crystal & space group & case & experiment & theory & remark & result \\
\hline
Mo3Ge2Si4 & I4/mmm & Bi substituting for Ge, 10% Bi & - & r2SCAN+D3(BJ)-ATM & - & D(E) averaged from about 0.4 eV below to about 0.4 eV above E$_{F}$ 0.149 states/eV per atom \\
CuRuNb(110) surface & I4mm & 9.1-Å-thick slab & - & BEEF-vdW & doubtful: it includes the strain energy of another functional's geometry & specific surface energy 2.01 J m-2 \\
AlGa$_{2}$InP$_{4}$ & Pmm2 & neutral $\mathrm{V_{Al}}$, supercell size: 32 atoms & - & PBEsol & - & largest local magnetic moment (spin contribution) 0.131 Bohr magnetons \\
ZrS$_{3}$ (zirconium trisulphide) & P2$_{1}$/m & $\mathrm{La_{Zr}}$, 1 of 8 replaced & undoped ZrS3 (P21/m): band gap = 2.0 eV (roughly, at an unstated temperature) & rVV10 & - & calculated largest gap near E$_{F}$ 1.155 eV; calculated E$_{gap}$ (HOMO-LUMO) 0.000 eV \\
TiCs$_{2}$Br$_{5}$I(100) surface & I4mm & 3.8-Å-thick slab & - & HSE06 & - & calculated band-gap energy 2.60 eV \\
VPd & Pnma & (110) surface, 5.9 Å film & - & PBEsol & - & net magnetization 0.41 μ_B/atom \\
Al$_{6}$Co$_{5}$ & C2/m & $\mathrm{Ni_{Co}}$ (14-fold site), 1 of 15 replaced & - & PBEsol & - & substitution energy E$_{sub}$ -0.05 eV \\
Ga3Al3N4As2 & P3m1 & neutral N vacancy (site 4 of 4), 36-atom cell, from the pure elements & - & r2SCAN & - & defect formation enthalpy ΔH$_{f}$ 3.05 eV \\
V$_{2}$Zr$_{5}$C$_{2}$N$_{5}$ & P1 & neutral $\mathrm{v_{N}}$ (site 5 of 5), supercell size: 28 atoms & - & r2SCAN & doubtful: the cells may differ in a second way, such as a distortion that only some of them made, so their differences needn't come from the stated change & maximum host-atom displacement 0.159 Å \\
Cu$_{2}$Ac$_{2}$O$_{5}$(110) surface & C2/m & 7.8-Å-thick slab & - & PBEsol & - & VBM depth below vacuum 3.50 eV \\
AlBa$_{2}$(010) surface & C2/m & 4.5-Å-thick slab & - & r2SCAN & - & specific surface energy 0.44 J m-2 \\
Pd$_{3}$Pt$_{4}$TiSi$_{8}$ & Pm & $\mathrm{Ga_{Pt}}$ (site 3 of 4), 1 of 8 replaced & - & r2SCAN & - & unit-cell edge length a 5.572 Å; b-axis length 3.527 Å; length of lattice vector c 12.35 Å; mean distance between the dopant and its 10 nearest neighbours 2.723 Å; volume change per atom 0.473 % \\
CuSbSnS4 & Imma & Hg substituting for Sb, 1 in 4 & - & PET-MAD-S 1.6 (machine-learned potential) & - & substitution energy E$_{sub}$ 0.28 eV \\
K2Cd2SSe2 & C2/m & - & - & PBEsol & doubtful & directional harmonic mean hole mass ⟨1/m$_{h}$*⟩⁻¹ 0.590 m0 \\
HoCu2In & Fm-3m & Mn substituting for Cu, 1 in 16 & - & PBEsol & doubtful: the cells may be in different spin or electronic states, so their differences needn't come from the stated change & D(E) averaged from about 0.4 eV below to about 0.4 eV above E$_{F}$ 1.504 states/eV per atom; spin polarization P close to the Fermi level -70.65 % \\
LiSrCuF6 & P312 & - & - & TM & - & calculated largest gap near E$_{F}$ 4.477 eV; calculated E$_{gap}$ (HOMO-LUMO) 1.601 eV \\
Bi$_{2}$MnMgS$_{4}$Cl$_{2}$ & C2/m & - & - & N12-SX & not the ground state & calculated band-gap energy 2.25 eV \\
SnCdSeTe & R3m & 2D sheet, 3 layers thick & - & vdW-DF-C09 & doubtful & E$_{vac}$ − E$_{F}$ 4.57 eV \\
AlMoWTi(110) surface & F$\bar{4}$3m & 6.6-Å-thick slab & - & r2SCAN & - & average distance from each atom to its closest neighbor 2.661 Å; distance between the top and bottom atomic planes of the slab 4.593 Å; shortest interatomic distance 2.562 Å \\
CdPt$_{5}$Si & P4/mmm & - & - & rMS-RPBEl & - & cell volume per atom 15.7 Å3/atom \\
Ga$_{2}$Pd$_{5}$YLa & P4/mmm & $\mathrm{Cd_{Ga}}$, 1 of 8 replaced & - & SG4 & - & D(E) averaged from about 0.4 eV below to about 0.4 eV above E$_{F}$ 0.509 states/eV per atom \\
RhIrMoW & Pmmm & neutral $\mathrm{V_{Ir}}$, supercell size: 32 atoms & - & LDA & - & D(E) averaged from about 0.4 eV below to about 0.4 eV above E$_{F}$ 0.676 states/eV per atom \\
NiPtTa$_{4}$(101) surface & P4/mcc & 5.9-Å-thick slab & - & r2SCAN & - & specific surface energy 2.78 J m-2 \\
Ag2AlTe3 & Cc & neutral Te vacancy (site 3 of 3), 36-atom cell & - & HISS & - & D(E) averaged from about 0.4 eV below to about 0.4 eV above E$_{F}$ 0.351 states/eV per atom \\